First-principles data

r2SCAN+rVV10 predicts that the potassium silver tin selenide K₂Ag₂SnSe₄ [P2/c, #13] has an atomic volume of 27.5 A^3/atom. In experiments on it, the volume is 27.74 Å³/atom (diffraction).

r2SCAN meta-GGA predicts that the cesium thorium tantalum nitride CsThTa₂N₅ [P4/mmm, #123] has an atomic volume of 14.7 A^3/atom.

r2SCAN meta-GGA predicts that the calcium platinum boride Ca₂Pt₉B₅ [Cm, #8] has an atomic volume of 15.3 A^3/atom.

r2SCAN meta-GGA predicts that U3Sb4 [I-43d] has an atomic volume of 28.4 A^3/atom. Measurements on it find a volume of 27.02 Å³/atom (diffraction).

r2SCAN+U gives LiCoO2 [Fd-3m] an atomic volume of 7.9 A^3/atom. Experiment gives LiCoO2 (R-3m) a volume of 8.04 Å³/atom (298 K, diffraction).

DFT (PBE) gives the tantalum iridium boride Ta₂Ir₂B₇ [P-6m2, #187] (without spin polarization) an atomic volume of 9.9 A^3/atom.

DFT (PBE) predicts that Lu3NiOs5 [P-3m1] has an atomic volume of 17.2 A^3/atom.

DFT (PBE) gives cubic Cs₂AgBiI₆ an atomic volume of 46.0 A^3/atom.

r2SCAN meta-GGA predicts that CaP₂N₄ [I-4, #82] has an atomic volume of 12.0 A^3/atom.

r2SCANh gives HfSnO4 [Pnc2] an atomic volume of 12.0 A^3/atom.

r2SCAN meta-GGA gives marcasite FeS2 [Pnnm] an atomic volume of 13.5 A^3/atom. When it is measured, the volume is 13.61 Å³/atom (diffraction).

HSE06 hybrid DFT predicts that the thallium hafnium oxide Tl₂Hf₃O₇ [P2₁/m, #11] has an atomic volume of 17.4 A^3/atom.

DFT (PBEsol) gives AcNi₂Sn₂ intermetallic [P2₁/m, #11] an atomic volume of 20.7 A^3/atom.

r2SCAN+U gives the iron oxide Fe₃O₄ [I2₁2₁2₁, #24] an atomic volume of 10.8 A^3/atom. Experiment gives Fe3O4 (Fd-3m) a volume of 10.56 Å³/atom (diffraction).

r2SCAN+rVV10 gives Mn₅Ge₃O₁₂ [R3, #146] an atomic volume of 10.2 A^3/atom.

r2SCANh gives Li2ZnSnS4 [Pc] an atomic volume of 21.4 A^3/atom.

r2SCAN+D4 predicts that (AsBr3)2(As4O4Se2) [C2] has an atomic volume of 29.8 A^3/atom.

r2SCAN meta-GGA gives SrNb2O6 [P-3c1] an atomic volume of 14.5 A^3/atom. Experiment gives SrNb2O6 (P21/c) a volume of 13.18 Å³/atom (diffraction).

DFT (PBE) predicts that the chromium titanium fluoride CrTiF₅ [C2/m, #12] has an atomic volume of 15.0 A^3/atom.

r2SCAN meta-GGA gives Gd₂ScH₃S₃ [P-6m2, #187] an atomic volume of 14.7 A^3/atom.

DFT (PBE) predicts that the cesium yttrium selenide CsYSe₂ [P6₃/mmc, #194] has an atomic volume of 32.9 A^3/atom.

r2SCAN meta-GGA gives Li₃Cu₂ZnIn₂ intermetallic [I-4m2, #119] an atomic volume of 15.6 A^3/atom.

r2SCAN+rVV10 gives K3Na3Tl2Br8 [R-3m] an atomic volume of 32.1 A^3/atom.

DFT (PBE) gives ScHS [P6₃/mmc, #194] an atomic volume of 12.6 A^3/atom.

r2SCAN+rVV10 predicts that AgSnSbTe₃ [Imm2, #44] has an atomic volume of 29.0 A^3/atom.

r2SCAN+U+rVV10 gives MnI2 [I-42d] an atomic volume of 38.9 A^3/atom.

r2SCAN meta-GGA gives the zinc chromium selenide ZnCr₂Se₄ [P6₃mc, #186] an atomic volume of 20.8 A^3/atom.

r2SCAN meta-GGA gives Ti₄AlCO₂ [P6₃/mmc, #194] an atomic volume of 11.5 A^3/atom.

r2SCAN+rVV10 predicts that Ba₄Mn₂Ti₃As₂O₉ [I4mm, #107] has an atomic volume of 15.8 A^3/atom.

r2SCAN+rVV10 predicts that Hg₄OF₂ [Cc, #9] has an atomic volume of 20.2 A^3/atom.

r2SCAN meta-GGA gives Hf2NbV3Al3 [R-3m] an atomic volume of 16.3 A^3/atom.

r2SCAN meta-GGA predicts that RaBaTi2Se6 [Pmc21] has an atomic volume of 27.2 A^3/atom.